Simulation summary

Ra3CeSe7 (#44)
functional: r2SCAN+rVV10
average volume per atom: 32.7 Å^3/atom

BaMg6Ga2 (#123)
functional: DFT-r2SCAN
average volume per atom: 24.4 Å^3/atom

Hf3Pd4Bi4 (I-42m)
functional: DFT-r2SCAN
average volume per atom: 24.0 Å^3/atom

La3Zn7Ga4 (#12)
functional: DFT-r2SCAN
average volume per atom: 19.6 Å^3/atom

Ca2Mg (#139)
functional: DFT-r2SCAN
average volume per atom: 35.4 Å^3/atom

BaYb2I6 (#162)
functional: r2SCAN+rVV10
average volume per atom: 44.4 Å^3/atom

Mg3IrGa (Pmmn)
functional: DFT-r2SCAN
average volume per atom: 18.5 Å^3/atom

MnAlF5 (Immm)
functional: r2SCAN+U
average volume per atom: 12.2 Å^3/atom
expt.: MnAlF5 (Cmcm): volume = 12.03 Å³/atom (diffraction)

BaAg2Au9 (#166)
functional: DFT-r2SCAN
average volume per atom: 20.5 Å^3/atom

Sr2Mg12Pd7 (#174)
functional: DFT-r2SCAN
average volume per atom: 20.5 Å^3/atom

EuGaSn (P63/mmc)
functional: DFT-r2SCAN
average volume per atom: 26.8 Å^3/atom
expt.: volume = 26.69 Å³/atom (292 K, diffraction)

MnPd6Ge (#123)
functional: DFT-r2SCAN
average volume per atom: 14.8 Å^3/atom

TiNbO4 (#14)
functional: r2SCAN+U
average volume per atom: 11.4 Å^3/atom

Rb2ZnSiTe4 (#121)
functional: r2SCAN+rVV10
average volume per atom: 33.1 Å^3/atom

V8Ga41 (#148)
functional: DFT-r2SCAN
average volume per atom: 16.7 Å^3/atom
expt.: volume = 17.03 Å³/atom (diffraction)

C10H11ClN3O4P (#2)
functional: r2SCAN+rVV10
average volume per atom: 10.5 Å^3/atom

Ti5Ir3 (#193)
functional: DFT-r2SCAN
average volume per atom: 15.8 Å^3/atom

GdTbAg2S4 (Cmm2)
functional: DFT-r2SCAN
average volume per atom: 22.3 Å^3/atom

Na2CuPd2O6 (#12)
functional: r2SCAN+U
average volume per atom: 11.7 Å^3/atom

Li4CrHf3S8 (#166)
functional: DFT-r2SCAN
average volume per atom: 17.3 Å^3/atom

CuCd2NpO6 (#12)
functional: DFT-r2SCAN
average volume per atom: 13.1 Å^3/atom

PtAu14Sn (#38)
functional: DFT-r2SCAN
average volume per atom: 17.6 Å^3/atom

YbSeO4 (Cmcm)
functional: DFT-r2SCAN
average volume per atom: 13.9 Å^3/atom

AgInSe2 (#156)
functional: r2SCAN+rVV10
average volume per atom: 27.9 Å^3/atom
expt.: AgInSe2 (I-42d): volume = 27.27 Å³/atom (diffraction)

Y2Ru3PtSi4 (#115)
functional: DFT-r2SCAN
average volume per atom: 16.6 Å^3/atom

LaSc2Co (C2/m)
functional: DFT-r2SCAN
average volume per atom: 24.1 Å^3/atom

Au14GaSb (#38)
functional: DFT-r2SCAN
average volume per atom: 18.2 Å^3/atom

TiMo2GaC2 (#194)
functional: DFT-r2SCAN
average volume per atom: 12.0 Å^3/atom

PdGeTe (#198)
functional: DFT-r2SCAN
average volume per atom: 21.1 Å^3/atom

CaLaPd2 (Fm-3m)
functional: DFT-r2SCAN
average volume per atom: 23.2 Å^3/atom

CeSi2 (#141)
functional: DFT-r2SCAN
average volume per atom: 20.3 Å^3/atom

Ca4SbAs2 (#122)
functional: r2SCAN+rVV10
average volume per atom: 26.7 Å^3/atom